Al₆P₂As₃Sb in P3m1, neutral P-on-Sb antisite defect, cell size N_atoms = 48 / HSE06 hybrid DFT / theoretical widest band gap in the vicinity of the Fermi level 1.514 eV / theoretical energy of the lowest unoccupied state relative to the highest occupied state 1.514 eV
BaTiN2 in P4/nmm, neutral H interstitial, 32-atom cell / r2SCAN meta-GGA / theoretical widest band gap in the vicinity of the Fermi level 0.937 eV / theoretical energy of the lowest unoccupied state relative to the highest occupied state 0.000 eV
HfTi₂SnS₈ in P3m1, neutral S vacancy (site 6 of 8), cell size N_atoms = 36 / r2SCAN+D3(BJ) (remark: doubtful: the moment doesn't fit the electron count, so bands are partly filled on this k-mesh) / theoretical widest band gap in the vicinity of the Fermi level 0.388 eV / theoretical energy of the lowest unoccupied state relative to the highest occupied state 0.000 eV
6H-ZnS, substitutional Re impurity at the Zn site (site 1 of 3), site fraction 1/18 / HSE06 hybrid DFT / theoretical widest band gap in the vicinity of the Fermi level 1.160 eV / theoretical energy of the lowest unoccupied state relative to the highest occupied state 0.000 eV / net spin magnetic moment per cell 1 μ_B / maximum site-projected spin moment 0.606 μ_B [experiment: undoped ZnS (6H, P63mc): band gap = 3.84 eV]
Ca₄O₃F₂ in C2/m, substitutional S impurity at the O site (6-fold site), site fraction 1/9 / DD-r2SCANH / theoretical widest band gap in the vicinity of the Fermi level 6.577 eV / theoretical energy of the lowest unoccupied state relative to the highest occupied state 6.577 eV
AuCl in I4₁/amd, substitutional Ag impurity at the Au site, site fraction 1/16 / HSE06 hybrid DFT / theoretical widest band gap in the vicinity of the Fermi level 2.638 eV / theoretical energy of the lowest unoccupied state relative to the highest occupied state 2.638 eV
SrZrO3 in Pnma / PBE0 / theoretical widest band gap in the vicinity of the Fermi level 6.073 eV / theoretical energy of the lowest unoccupied state relative to the highest occupied state 6.073 eV
LiCO₂ in P2₁/c, neutral O vacancy (site 1 of 2), cell size N_atoms = 32 / MS-B86bl / theoretical widest band gap in the vicinity of the Fermi level 2.748 eV / theoretical energy of the lowest unoccupied state relative to the highest occupied state 1.823 eV
K₄PdP₂S₈ in P1̄ / RS-DDH / theoretical widest band gap in the vicinity of the Fermi level 3.552 eV / theoretical energy of the lowest unoccupied state relative to the highest occupied state 3.552 eV
SrO₂ in Cmcm, substitutional Ca impurity at the Sr site, site fraction 1/12 / HSE06 hybrid DFT / theoretical widest band gap in the vicinity of the Fermi level 4.457 eV / theoretical energy of the lowest unoccupied state relative to the highest occupied state 4.457 eV
LiLuSTe in P3m1 / HSE06 hybrid DFT / theoretical widest band gap in the vicinity of the Fermi level 2.490 eV / theoretical energy of the lowest unoccupied state relative to the highest occupied state 2.490 eV
Cd₃SbClI₂ in Pm / HSE06 hybrid DFT / theoretical widest band gap in the vicinity of the Fermi level 1.342 eV / theoretical energy of the lowest unoccupied state relative to the highest occupied state 1.342 eV
hexagonal YGaO₃ in P6₃cm, substitutional Lu impurity at the Y site (site 1 of 2), site fraction 1/6 / HSE06 hybrid DFT / theoretical widest band gap in the vicinity of the Fermi level 4.731 eV / theoretical energy of the lowest unoccupied state relative to the highest occupied state 4.731 eV
chalcopyrite CuInSe₂ in I4̄2d / HISS / theoretical widest band gap in the vicinity of the Fermi level 1.207 eV / theoretical energy of the lowest unoccupied state relative to the highest occupied state 1.207 eV [experiment: band gap = 1.04 eV (298 K)]
AlIn₁₄Ga₉Se₂₄ in P31m / HSE12 / theoretical widest band gap in the vicinity of the Fermi level 1.528 eV / theoretical energy of the lowest unoccupied state relative to the highest occupied state 1.528 eV
ordered BaSe₀.₂₅Te₀.₇₅ in Cmmm, neutral Te vacancy (site 2 of 2), cell size N_atoms = 32 / HSE06 hybrid DFT (remark: doubtful) / theoretical widest band gap in the vicinity of the Fermi level 1.181 eV
Gd₂Cl₃ in C2/m, neutral native Gd interstitial, cell size N_atoms = 30 / HSE06+SOC (remark: doubtful) / theoretical widest band gap in the vicinity of the Fermi level 0.395 eV / theoretical energy of the lowest unoccupied state relative to the highest occupied state 0.395 eV / net spin magnetic moment per cell 93.37 μ_B / maximum site-projected spin moment 7.274 μ_B / max. abs. orbital moment on a single atom 0.045 μ_B [experiment: undoped Gd2Cl3 (C2/m): band gap = 0.85 eV (from slope of log resistivity vs 1/T, resistivity versus temperature)]
Rb₂KRhCl₆ in P3̄m1 / HSE06 hybrid DFT / theoretical widest band gap in the vicinity of the Fermi level 3.639 eV / theoretical energy of the lowest unoccupied state relative to the highest occupied state 3.639 eV
NaBTiO4 in I-4, Zn substituting for B, 1 in 5 / r2SCAN+D3(BJ) / theoretical widest band gap in the vicinity of the Fermi level 4.567 eV / theoretical energy of the lowest unoccupied state relative to the highest occupied state 0.000 eV
AuSiAs in P1 / HSE06 hybrid DFT / theoretical widest band gap in the vicinity of the Fermi level 0.815 eV / theoretical energy of the lowest unoccupied state relative to the highest occupied state 0.815 eV
ordered In₀.₂₅Ga₀.₂₅Al₀.₅P in Amm2, neutral native In interstitial, cell size N_atoms = 32 / HSE06 hybrid DFT / theoretical widest band gap in the vicinity of the Fermi level 1.248 eV / theoretical energy of the lowest unoccupied state relative to the highest occupied state 0.000 eV
chalcopyrite CuAlS₂ in I4̄2d / HSE06 hybrid DFT / theoretical widest band gap in the vicinity of the Fermi level 3.146 eV / theoretical energy of the lowest unoccupied state relative to the highest occupied state 3.146 eV [experiment: band gap = 3.49 eV (chalcopyrite, 300 K, direct, electroreflectance)]
ordered SnGe₀.₅Si₁.₅N₄ in C2/m, substitutional In impurity at the Si site (6-fold site), site fraction 1/6 / PBEsol+D3 / theoretical widest band gap in the vicinity of the Fermi level 0.855 eV / theoretical energy of the lowest unoccupied state relative to the highest occupied state 0.000 eV
ordered AlAs₀.₄Sb₀.₆ in R3m, neutral Al vacancy (site 1 of 5), cell size N_atoms = 40 / HSE06 hybrid DFT (remark: doubtful: the moment doesn't fit the electron count, so bands are partly filled on this k-mesh) / theoretical widest band gap in the vicinity of the Fermi level 0.547 eV / theoretical energy of the lowest unoccupied state relative to the highest occupied state 0.000 eV / net spin magnetic moment per cell 1.252 μ_B / maximum site-projected spin moment 0.260 μ_B
Ti2Ni2GeSi in R3m, Pt substituting for Ni (next to 1 Ge, 3 Si and 4 Ti), 1 in 8 / r2SCAN meta-GGA / theoretical widest band gap in the vicinity of the Fermi level 0.621 eV / theoretical energy of the lowest unoccupied state relative to the highest occupied state 0.621 eV
wurtzite BN / r2SCAN meta-GGA / theoretical widest band gap in the vicinity of the Fermi level 5.753 eV / theoretical energy of the lowest unoccupied state relative to the highest occupied state 5.753 eV [experiment: BN (phase not stated): band gap = 6.4 eV (300 K, indirect)]
α-NiMoO₄ / DD-RSH-CAM / theoretical widest band gap in the vicinity of the Fermi level 5.142 eV / theoretical energy of the lowest unoccupied state relative to the highest occupied state 5.142 eV / maximum site-projected spin moment 1.824 μ_B [experiment: band gap = 2.2 eV, ordered moment = 1.45 μB (for Ni, 1.5 K, neutron powder diffraction)]
Sr2PbO4-type Cd₂SnO₄, substitutional Al impurity at the Sn site, site fraction 1/4 / HSE06 hybrid DFT / theoretical widest band gap in the vicinity of the Fermi level 1.554 eV / theoretical energy of the lowest unoccupied state relative to the highest occupied state 0.342 eV / net spin magnetic moment per cell 1 μ_B / maximum site-projected spin moment 0.253 μ_B
Sn₂Ge₃Si₇ in Pm, substitutional C impurity at the Ge site (site 2 of 3), site fraction 1/6 / HSE06 hybrid DFT / theoretical widest band gap in the vicinity of the Fermi level 0.578 eV / theoretical energy of the lowest unoccupied state relative to the highest occupied state 0.578 eV
tavorite LiFeSO4F in P-1 / HSE06 hybrid DFT (remark: doubtful) / theoretical widest band gap in the vicinity of the Fermi level 4.145 eV
ScBi₂InO₆ in R3, substitutional Cd impurity at the Bi site (site 2 of 2), site fraction 1/8 / r2SCAN+rVV10 / theoretical widest band gap in the vicinity of the Fermi level 3.314 eV / theoretical energy of the lowest unoccupied state relative to the highest occupied state 0.000 eV
Ga₇P₆As in R3, neutral Ga vacancy (site 1 of 3), cell size N_atoms = 28 / GGA-PBEsol (remark: doubtful: the moment doesn't fit the electron count, so bands are partly filled on this k-mesh) / theoretical widest band gap in the vicinity of the Fermi level 1.281 eV / theoretical energy of the lowest unoccupied state relative to the highest occupied state 0.000 eV